DFT results

Compound  Symmetry  Case  Theory  Remark  Result  experiment
cubic RuSi2  Fm-3m  -  PBE  -  volume 15.2 Å³/atom  -
LiAlCl4  -  2D form  PBE  -  ionization potential 7.63 eV  -
tetragonal PbZnS2  P-4m2  -  BLYP  -  formation energy -0.60 eV/atom  -
orthorhombic MnFe3  Pmm2  +1.6% biaxial strain in the (010) plane, other dimensions held  MEAM (force field)  -  energy relative to the unstrained cell 6.616 meV/atom; mean in-plane stress, positive in tension 5.333 GPa  -
orthorhombic Fe7Co  Cmmm  -  PBE  -  density of states within about 0.2 eV of the Fermi level 0.861 states/eV per atom; spin polarisation near the Fermi level 30.55 %; largest spin moment on one atom 2.372 μB  -
HfTiO4  I41md  +0.75% biaxial strain in the (001) plane  TPSS  -  volume 11.7 Å³/atom  -
rhombohedral Bi2RuFeO6  R3  +1.2% uniaxial strain along [0001]  PBEsol  -  mean transverse strain -0.262 %  -
La2IrSn4  Amm2  +3% biaxial strain in the (010) plane  PBEsol  -  lattice constant a 4.696 Å; lattice constant b 4.474 Å; lattice constant c 17.95 Å; density 8.320 g/cm³; mean distance to the nearest neighbour 2.878 Å; shortest distance from Sn to its first shell of neighbours 2.579 Å  -
monoclinic ordered Ge0.25Si0.75O2  C2/m  +1% biaxial strain in the (100) plane  PBEsol  -  hole mass (harmonic mean over directions) 1.253 m_e; energy relative to the unstrained cell 2.557 meV/atom; mean in-plane stress, positive in tension 5.298 GPa  -
trigonal LaYO3  P3m1  at 5 GPa  PBEsol  -  change in volume -3.558 %  -
trigonal InGaAlP3  P3m1  +2% biaxial strain in the (0001) plane  PBEsol  doubtful  static dielectric constant 13.1  -
trigonal TiYAl2O6  P-3m1  +2.25% shear strain between [1-100] and [0001]  WC  -  spin polarisation near the Fermi level 100 %; largest spin moment on one atom 0.910 μB  -
rock-salt LaP  Fm-3m  -  PBEsol  -  longitudinal speed of sound in a polycrystal 5.150 km/s; transverse speed of sound in a polycrystal 2.968 km/s; elastic Debye temperature 328.0 K  -
tetragonal K2LiInCl6  P4/mmm  -  PBEsol  -  density 2.596 g/cm³; mean distance to the nearest neighbour 2.627 Å; lattice constant a 5.061 Å; lattice constant c 10.31 Å; mean distance from the K site to its 4 nearest neighbours 3.183 Å  -
tetragonal NaGa4  I4/mmm  -2.4% biaxial strain in the (001) plane  PBEsol  -  volume 19.1 Å³/atom  unstrained NaGa4 (I4/mmm): volume = 20.17 Å³/atom (diffraction)
In2Al4NP5  Cm  -  r2SCAN  -  volume 20.2 Å³/atom  -
orthorhombic Ni4Pt2Si3  Amm2  +0.5% uniaxial strain along [010]  PBE  -  volume 12.8 Å³/atom  -
monoclinic Sn6SSe5  C2/m  -  revPBE  -  calculated band gap 0.00 eV  -
trigonal CaTiO2Te  P3m1  -  MACE-MPA-0 (machine-learned potential)  -  formation energy -2.33 eV/atom  -
WSTe  -  2D form  PBEsol  -  calculated smallest direct gap 1.389 eV  -
monoclinic Lu2GaAlO6  Cm  -  LAK  doubtful  hole mass (harmonic mean over directions) 1.775 m_e  -
rhombohedral ordered Mg0.2Zn0.8O  R-3m  -1% biaxial strain in the (0001) plane  r2SCAN  -  calculated smallest direct gap 2.080 eV  Mg0.2Zn0.8O (alloy, Fm-3m): smallest direct gap = 4.73 eV (film, abstract says band gap)
trigonal Li2CuCl3  P-3m1  -  PBEsol  -  density 3.159 g/cm³; mean distance to the nearest neighbour 2.517 Å; lattice constant a 3.592 Å; lattice constant c 8.646 Å; mean distance from the Cl site to its 6 nearest neighbours 2.525 Å  -
rhombohedral Ga4TeSe2S  R3m  -  LDA  -  hole mass (harmonic mean over directions) 0.300 m_e; shear modulus (Hill average) 19.92 GPa; Young's modulus (Hill average) 50.15 GPa; elastic constant C11 96.31 GPa; elastic constant C12 25.92 GPa  -
orthorhombic In2TeP  Ama2  -  LDA  -  density 6.310 g/cm³; mean distance to the nearest neighbour 2.716 Å; lattice constant a 6.952 Å; lattice constant b 10.99 Å; lattice constant c 10.70 Å; mean distance from the P site to its 2 nearest neighbours 2.639 Å  -
monoclinic AgH4AsO4  P2/m  -  vdW-DF2  -  hole mass (harmonic mean over directions) 1.445 m_e  -
tetragonal YTiO2S  P4/mmm  -  MACE-MPA-0 (machine-learned potential)  without LO-TO splitting  highest zone-center phonon 439 cm-1  -
trigonal NbMo2  P-3m1  -  PET-OMat-S (machine-learned potential)  -  volume 16.5 Å³/atom  -
hexagonal HfMoN2  P-6m2  -0.8% uniaxial strain along [1-100]  PBEsol  -  lattice constant a 3.589 Å; lattice constant c 4.387 Å; density 10.19 g/cm³; mean distance to the nearest neighbour 2.076 Å; shortest distance from Hf to its first shell of neighbours 2.077 Å; longest distance from Hf to its first shell of neighbours 2.193 Å  -
alpha-GeTe  -  +1% biaxial strain in the (0001) plane  PET-OMat-S (machine-learned potential)  -  volume 28.6 Å³/atom  unstrained GeTe (Fm-3m): volume = 27.27 Å³/atom (diffraction)
Y2GaAl3N6  P3m1  -  LDA  -  bulk modulus 220 GPa  -
HgIn2Se4  I-4  -0.75% biaxial strain in the (001) plane  PBE  -  electron effective mass 0.09 m_e  -